Computed values

[DFT (PBEsol)] MoPt, (100) thin film, t_film ≈ 9 Å, surface ∥ parent {0001}_hex: electron work function = 5.2 eV
[MACE-MPA-0 (machine-learned potential)] (100)-oriented monoclinic Ni2Cu5 surface (C2/m), 4.1 Å slab: surface formation energy = 1.6 J m-2
[DFT (LDA)] WTiO4 (Cmmm), (010) surface, 6.9 Å film: electron work function = 5.6 eV
[DFT (PBE)] (110)-oriented orthorhombic InAl3 surface (Pmmm), 9.6 Å slab: electron work function = 3.9 eV
[DFT (PBE)] (110)-oriented orthorhombic HgZnO2 surface (Cmmm), 18.3 Å slab: electron affinity = 5.7 eV
[DFT (PBE)] HfSn2S5Se, phosphorus substituting for sulfur (site 3 of 5) in a sheet, with 10% phosphorus (remark: doubtful): total spin moment per cell = 0.333 μB, highest spin magnetic moment among all atomic sites = 0.137 μB
[DFT (PBE)] YNbO4 (P2/c), (001) surface, 7.9 Å film: ionisation energy = 7.0 eV
[DFT (PBE)] monoclinic Na2AgAl3O6 (C2/m): conduction-band effective mass = 0.36 m₀
[DFT (PBE)] B1 NaCl: bulk modulus B0 = 24 GPa [experimental value: bulk modulus 24.9 GPa (halite, 298 K, adiabatic)]
[DFT (PBE)] orthorhombic TiSiO4 (Pmn21), arsenic substituting for oxygen (next to 1 Si and 2 Ti), with 12.5% arsenic: cell parameter a = 2.801 Å, unit cell dimension b = 9.727 Å, lattice parameter c = 4.617 Å, average nearest-neighbor distance at the 3-coordinate dopant site = 2.519 Å, relative change in volume per atom = 11.39 %
[DFT (PBEsol)] rhombohedral ScAl2GaO6 (R3), neutral hydrogen interstitial, relative to the pure elements, supercell of 40 atoms: ΔEf = 2.9 eV
[DFT (PBE)] rhombohedral CaB3C3 (R3m), cerium substituting for calcium, 1/4 substitution: DOS near EF (about ±0.4 eV) = 0.304 states/eV per atom
[DFT (PBEsol)] (11-20)-oriented rhombohedral ScGaO3 surface (R3c), 10.3 Å slab: surface formation energy = 1.4 J m-2
[DFT (PBE)] hexagonal Ta5Si3 (P63/mcm): DOS near EF (about ±0.4 eV) = 0.629 states/eV per atom
[optB88-vdW] WHf2MoS5Se3 (Pm): average volume per atom = 21 A^3/atom
[DFT (PBE)] HfSn3S5Se2Te (P1): average volume per atom = 27 A^3/atom
[hybrid DFT (HSE06)] monoclinic Ge3Si3N8 (Pm), carbon substituting for nitrogen (site 3 of 8), 1/16 substitution: calculated largest gap near EF = 2.775 eV, calculated HOMO-LUMO energy gap ΔEHL = 2.183 eV, total spin moment per cell = 1 μB, highest spin magnetic moment among all atomic sites = 0.411 μB
[PBEsol+D3] (110)-oriented zinc-blende AlAs surface (F-43m), 4.1 Å slab: ionisation energy = 5.6 eV [experimental value: AlAs (F-43m): ionisation energy 6 eV]
[MS2] LaAlRu (Imma), neutral Al-on-Ru antisite, under +2.25% of biaxial strain in the (001) plane (on the ordered crystal's own axes), 24-atom cell: DOS near EF (about ±0.4 eV) = 0.668 states/eV per atom
[PET-OMat-S (machine-learned potential)] Sn4S5Te2Se (Cm): formation energy = -0.3 eV per atom
[DFT (PBE)] (110)-oriented β-LiPb surface, 9.9 Å slab: DOS near EF (about ±0.2 eV) = 0.465 states/eV per atom
[DFT (PBEsol)] tetragonal LaYP2O8 (I-4m2): average volume per atom = 13 A^3/atom
[AM05] Ga2SeS, atomically thin sheet: ionisation energy = 5.4 eV
[PET-OMAD-S+D3(BJ) (machine-learned potential)] tetragonal CdTeMoO6 (P-421m), atomically thin sheet, 1L: cleavage energy = 0.7 J m-2
[DFT (LDA)] InI (Cmcm), S substituting for I, 1 in 12: calculated largest gap near EF = 0.431 eV, calculated HOMO-LUMO energy gap ΔEHL = 0.000 eV
[PET-MAD-S 1.6 (machine-learned potential)] orthorhombic TaNbCN (Pmm2): formation energy = -0.9 eV per atom
[PET-MAD-S 1.6 (machine-learned potential)] zinc-blende InN: average volume per atom = 16 A^3/atom [experimental value: InN (P63mc): volume 15.39 Å³/atom (diffraction)]
[DFT (r2SCAN)] (110)-oriented CsCl-type GdCd surface, 21.0 Å slab: calculated energy gap = 0.0 eV
[DFT (PBEsol)] Pt2Pd2Se4Te3S, sheet (remark: doubtful: it includes the strain energy of another functional's geometry): formation energy = -0.2 eV per atom
[DFT (r2SCAN)] PdNiSi2 (Pmn21), (100) surface, 6.8 Å film: electron work function = 4.7 eV
[DFT (PBE)] monoclinic Ba2ZnCdO2Se2 (Pm): hole effective mass (harmonic mean over directions) = 0.519 m₀
[DFT (PBE)] (001)-oriented monoclinic CsReN2F2 surface (C2/c), 9.2 Å slab: calculated energy gap = 1.7 eV